DFT results

monoclinic S₄SnZr (P2/m), two-dimensional (2D) nanosheet, layer count 3 by DFT-LDA → ionisation energy 6.7 eV
pyrite-type palladium diselenide, (001) face, 6.3-Å-thick slab by r²SCAN → surface energy σ 0.2 J m⁻²
hexagonal AgAl (P6̄m2) by GGA-PBE → cell volume per atom 17 Å³/atom [experimental value: AgAl (R-3m): volume 17.18 Å³/atom (diffraction)]
tetragonal Ga₂LiSc₂ (P4/mbm), (100) face, 6.9-Å-thick slab by MS2 → density of states within about 0.2 eV of the Fermi energy 1.122 states/eV per atom
FeCoAs2 (Pmn21), (010) surface, 15.6 Å film by PW91 (remark: doubtful) → E_vac − EF 4.7 eV
cubic B₆Mg₃Ni₂₀ (Fm3̄m), Co_Ni defect (14-fold site), 1 of 20 replaced by r²SCAN → total magnetization of the cell 2.137 μ_B, maximum local spin moment 1.606 μ_B
cubic In₃W (Fm3̄m) by PET-MAD-S 1.6 (machine-learned potential) → ω_max(Γ) of the simulation cell 128.1 cm^-1
monoclinic MgO₅Zn₄ (Cm), N_O defect (site 5 of 5), 20% N doping by r2SCAN+rVV10 → calculated largest gap near EF 1.151 eV, calculated HOMO-LUMO energy gap ΔEHL 0.000 eV [experimental value: Zn0.8Mg0.2O (alloy, wurtzite, P63mc): optical gap 3.75 eV (film, 300 K, nominal composition, Mg fraction 0.1725 by EDX, Tauc plot of absorption)]
L12 PtAu3 (Pm-3m) by GGA-PBEsol → formation energy 0.0 eV per atom
tetragonal CsRbSe (P4/nmm) by PW91 (remark: doubtful: it includes the strain energy of another functional's geometry) → formation energy -1.3 eV per atom
trigonal MgO₆Zn₅ (P3m1), V_O× defect (site 1 of 6), 36-atom supercell by GGA-PBE → mean outward relaxation of the nearest neighbours around the defect -0.205 Å, greatest distance moved by any host atom 0.279 Å
Se₆TaTi₂, P_Se defect (next to 3 Ti) in a sheet, 5.56% P doping by r²SCAN → E_vac − EF 5.2 eV
zinc-blende AlP (F-43m), (110) surface, 5.8 Å film by GGA-PBEsol → surface energy σ 1.1 J m⁻²
kieserite-type H₂MgO₅Se, Mg_Se× defect, 36-atom supercell by HSE06@PBE → calculated HOMO-LUMO energy gap ΔEHL 2.976 eV, total magnetization of the cell 4 μ_B, maximum local spin moment 0.534 μ_B
AlHf, slab cut parallel to the (112̄0) plane, ca. 8 Å thick, outermost aluminum exchanged for magnesium by GGA-PBE (remark: doubtful) → density of states within about 0.2 eV of the Fermi energy 0.931 states/eV per atom
rhombohedral GaN₂Sc (R3̄m), Ga_Sc× defect, 28-atom cell, chemical potentials of the pure elements by GGA-PBE → E_form 3.7 eV